{"compound": "ZrSn₂S₄Se₂", "space_group": "P3m1, trigonal", "system": "uniaxial strain ε = +1.5% along [112̄0]", "method": "HSE06+D3(BJ)", "calculated minimum direct energy gap [eV]": 1.857, "strain energy [meV per atom]": 1.920, "σ (uniaxial, tension positive) [GPa]": 1.796}
{"compound": "K₄HgSb₂", "space_group": "R3̄m, rhombohedral", "method": "PBEsol", "calculated minimum direct energy gap [eV]": 0.933}
{"compound": "Zn₃SSe₂", "space_group": "I4̄m2, tetragonal", "system": "biaxially strained by +2.4% in the (001) plane", "method": "mTASK", "calculated minimum direct energy gap [eV]": 3.164}
{"compound": "Ca₃BBiO₃", "space_group": "P6₃/mmc, hexagonal", "system": "fixed Ca₃BSbO₃ cell", "method": "HSE06", "calculated minimum direct energy gap [eV]": 2.694}
{"compound": "MgZrIrIn", "space_group": "F-43m", "method": "HSE06", "calculated minimum direct energy gap [eV]": 1.842}
{"compound": "wurtz-stannite Cu₂CdSiS₄", "system": "under 2.5 GPa pressure", "method": "HSE06", "calculated minimum direct energy gap [eV]": 2.454, "experimental value": "Cu2CdSiS4 (orthorhombic, Pmn21) at ambient pressure: band gap = 2.45 eV"}
{"compound": "Rb₂CaCl₂I₂", "space_group": "I4/mmm, tetragonal", "method": "LDA", "calculated minimum direct energy gap [eV]": 4.061}
{"compound": "NaLuS₂", "space_group": "R3̄m, rhombohedral", "system": "(0001) in-plane biaxial strain of +3%, no out-of-plane cell relaxation", "method": "DD-RSH-CAM", "calculated minimum direct energy gap [eV]": 5.135}
{"compound": "Sc₂AlN₃", "space_group": "P3̄m1, trigonal", "system": "biaxially strained by +2.4% in the (0001) plane", "method": "r²SCAN", "calculated minimum direct energy gap [eV]": 2.255}
{"compound": "C-type Lu₂Si₂O₇", "system": "biaxially strained by -3% in the (100) plane", "method": "HSE06", "calculated minimum direct energy gap [eV]": 6.447, "experimental value": "unstrained Lu2Si2O7 (C2/m): optical gap = 7.15 eV (10 K, exciton peak in synchrotron VUV luminescence excitation)"}
{"compound": "RhAsTe", "space_group": "P2₁3, cubic", "system": "fixed RhAsSe cell", "method": "DD-RSH-CAM+SOC", "calculated minimum direct energy gap [eV]": 1.225}
{"compound": "Hf2PtSe3Te3", "space_group": "Cm", "system": "-1% uniaxial strain along [010]", "method": "HSE06+D3(BJ)", "calculated minimum direct energy gap [eV]": 0.865}